{"formula": "Lu2PtGe6", "sg": "C2/m", "case": "non-spin-polarized", "xc": "r2SCAN", "formation enthalpy [eV atom⁻¹]": -0.57}
{"formula": "KCdTl", "sg": "Imma", "xc": "r2SCAN", "formation enthalpy [eV atom⁻¹]": -0.11}
{"formula": "Rb2Ba4S5", "sg": "P-3m1", "xc": "r2SCAN+rVV10", "formation enthalpy [eV atom⁻¹]": -2.06}
{"formula": "KIr4Ge2", "sg": "Cmmm", "case": "non-spin-polarized", "xc": "r2SCAN", "formation enthalpy [eV atom⁻¹]": -0.11}
{"formula": "CaFeSiO4", "sg": "Pnma", "xc": "r2SCAN+U", "formation enthalpy [eV atom⁻¹]": -2.82}
{"formula": "Ti2WOs3Si3", "sg": "Ima2", "xc": "PBE", "formation enthalpy [eV atom⁻¹]": -0.55}
{"formula": "NiSi2P3", "sg": "Imm2", "xc": "PBE", "formation enthalpy [eV atom⁻¹]": -0.29}
{"formula": "K2Ga3", "sg": "I4/mmm", "xc": "PBE", "formation enthalpy [eV atom⁻¹]": -0.16}
{"formula": "βII-Li2ZnSiO4", "xc": "r2SCAN", "formation enthalpy [eV atom⁻¹]": -2.50}
{"formula": "HgAu2Se2", "sg": "Cmce", "xc": "r2SCAN+rVV10", "formation enthalpy [eV atom⁻¹]": -0.10}
{"formula": "HgO", "sg": "P6_3/mmc", "experimental value": "HgO (montroydite, Pnma): formation enthalpy -21.7 kcal/mol (red form)", "xc": "r2SCAN+rVV10", "formation enthalpy [eV atom⁻¹]": -0.27}
{"formula": "LiCr2F6", "sg": "P-31c", "xc": "PBE", "formation enthalpy [eV atom⁻¹]": -2.58}
{"formula": "ordered FeTe1.5Se0.5", "sg": "R-3", "xc": "r2SCAN", "formation enthalpy [eV atom⁻¹]": -0.05}
{"formula": "o-LiMnO2", "experimental value": "formation enthalpy -839.4 kJ/mol (powder, 300 K)", "xc": "r2SCAN", "formation enthalpy [eV atom⁻¹]": -2.19}
{"formula": "K3Mg4H12", "sg": "Im-3m", "xc": "r2SCAN", "formation enthalpy [eV atom⁻¹]": -0.18}
{"formula": "BeUN2", "sg": "P4/mmm", "xc": "r2SCAN", "formation enthalpy [eV atom⁻¹]": -1.19}